First-principles data

HSE predicts that stannite Cu2ZnGeSe4 in I-42m has a formation energy of the most stable exchange antisite pair of 0.17 eV.

GGA-PBEsol predicts that BaNiC2 in No. 129 has a density of 4.50 g/cm3 and a decomposition energy ΔEd (compound minus competing phases) of 121 meV atom⁻¹.

r²SCAN predicts that Cr5S9 in No. 166 has a bulk modulus B of 54 GPa.

the study of a defect (r²SCAN, against HSE06's band edges) gives interstitial Cu in Ba3Sc2O5Cl2 in I4/mmm a formation energy of the defect with the Fermi level at mid-gap, under growth conditions that favour it of 2.69 eV and a copper interstitial defect formation energy relative to the pure element, with the Fermi level at midgap of 2.69 eV.

r²SCAN gives Mo2CuZn2Ga in C2/m a density of 9.32 g/cm3, a cohesive energy (E_coh) of 3.55 eV/atom and a total DOS at the Fermi energy of 0.316 per eV per atom.

r²SCAN+rVV10 gives CsSc3Te5 in No. 62 a ΔHf of -1.49 eV/atom.

r²SCAN gives Ir2VO6 in No. 136 a ΔHf of -1.50 eV/atom.

r²SCAN gives YThBeAl2Si3 in P63mc a density of 4.97 g/cm3, a decomposition energy ΔEd (compound minus competing phases) of 35 meV atom⁻¹, a cohesive energy (E_coh) of 4.87 eV/atom and a total DOS at the Fermi energy of 0.37 per eV per atom.

r²SCAN+U predicts that Ca7Cu8NiO16 in Pmm2 has a density of 4.93 g/cm3 and a decomposition energy ΔEd (compound minus competing phases) of 52 meV atom⁻¹.

When MgNb2O6 (Pbcn) is measured, the volume is 11.31 Å³/atom (diffraction). r²SCAN gives magnesium niobate in No. 143 an atomic volume of 11.6 Å3/atom.

HSE06 with spin-orbit coupling gives Cs2CaSnBr6 in No. 14 a computed energy gap of 1.86 eV.

r²SCAN gives CuZn4S4Cl in P213 a density of 4.10 g/cm3, a decomposition energy ΔEd (compound minus competing phases) of 51 meV atom⁻¹ and a cohesive energy (E_coh) of 3.17 eV/atom.

r²SCAN, against HSE06's band edges gives N on O's site in ThHfSi2O8 in C2/c a donor ionization energy of 5.53 eV, an acceptor CTL w.r.t. VBM of 2.66 eV and a depth of the deepest nitrogen defect level of 2.66 eV.

HSE predicts that Mg5InRhSn11O30 in Cm has a computed energy gap of 2.05 eV.

Experiment gives SnGe7 (alloy, Fd-3m) a band gap of 0.44 eV (film, 295 K, micro-photoluminescence peak of the direct band-edge emission) and a band gap of 0.49 eV (film, 4 K, photoluminescence peak). HSE predicts that SnGe7 in No. 215 has a computed lowest direct bandgap of 0.21 eV and a computed Eg^SOC of 0.08 eV.

r²SCAN gives LiScHf4Zr15O39 in No. 1 a decomposition energy ΔEd (compound minus competing phases) of 33 meV atom⁻¹.

r²SCAN gives Ca6IrGa2 in No. 189 a modulus of rigidity of 19 GPa and an elastic modulus (E) of 48 GPa.

r²SCAN+rVV10 gives K3Li5Bi2 in No. 164 an atomic volume of 34.2 Å3/atom.

r²SCAN gives the (001) surface of ThV2Si2N in No. 123 an electron work function of 3.03 eV.

r²SCAN gives Hf4TlGaPbN2 in No. 31 a computed energy gap of 0.00 eV.

r²SCAN+rVV10 predicts that B3 silver(I) chloride has a magnetic moment per atom of 0.00 μB/atom.

r²SCAN gives RbTlSn2O3 in P213 a density of 5.85 g/cm3, a decomposition energy ΔEd (compound minus competing phases) of 68 meV atom⁻¹ and a cohesive energy (E_coh) of 3.85 eV/atom.

r²SCAN predicts that KCu3Cr6O12 in No. 189 has a computed energy gap of 0.00 eV.

r²SCAN gives Ca2DyTaO6 in No. 14 (remark: 4f moments left out) a magnetic moment per atom of 0.00 μB/atom.